DFT results

When Ta10Te5Se14 (R3) is calculated with r²SCAN+rVV10, the calculated density is 8.84 g/cm3, the decomposition energy (negative if stable) is 12 meV/atom, the cohesive energy of the solid is 5.40 eV/atom and the D(E_F) is 0.25 per eV per atom.
We ran DFT-r2SCAN on the (001) surface of NaCoGa6 (P4/mmm) (no spin) and found that its surface energy is 0.82 J/m^2.
When CaCuF4 (I4/mcm) is calculated with r²SCAN+U, the V/N is 12.4 Å³/atom. Experiment gives it a volume of 12.43 Å³/atom (diffraction).
When Bi2O3 (P-421c) is calculated with G0W0 with spin-orbit coupling, the calculated VBM–CBM gap is 2.77 eV. In the lab, it shows a band gap of 2.58 eV (β, indirect).
When K2SbOF5 (P4nc) is calculated with r²SCAN+rVV10, the calculated VBM–CBM gap is 4.05 eV.
We ran DFT-r2SCAN on Hf4AuH4 (P-4m2) (non-spin-polarized) and found that its enthalpy of formation is -0.49 eV/atom.
When interstitial He in Ni7Al6Si2 (R-3m) is calculated with DFT-r2SCAN, the single-atom helium binding energy in the host is -1.95 eV, the ΔV on adding one He atom is 4.2 Å³ and the net cell magnetic moment change ΔM for one added He atom is 0.00 μB.
When a (10-10) slab of NiPt3Al6 (P3m1) (non-spin-polarized) is calculated with DFT-r2SCAN, the surface energy is 1.67 J/m^2.
When CdCl2-type NiI2 is calculated with DFT-r2SCAN, the calculated density is 5.56 g/cm3, the decomposition energy (negative if stable) is -188 meV/atom and the cohesive energy of the solid is 2.73 eV/atom. Measurements on it find a density of 5.834 g/cm³ (CdCl2 type, 298 K) and a cohesive energy of 2.48 eV per atom (heats of formation).
We ran r²SCAN+D4 on BiMoO4Cl (P21/m) and found that its calculated direct band gap is 2.59 eV.
We ran DFT-r2SCAN on Ta3In2C2 (P63/mmc) and found that its calculated density is 12.13 g/cm3, its cohesive energy of the solid is 6.75 eV/atom and its D(E_F) is 0.32 per eV per atom.
When Ge2WO2F6 (Pc) is calculated with r²SCAN+rVV10, the enthalpy of formation is -2.39 eV/atom.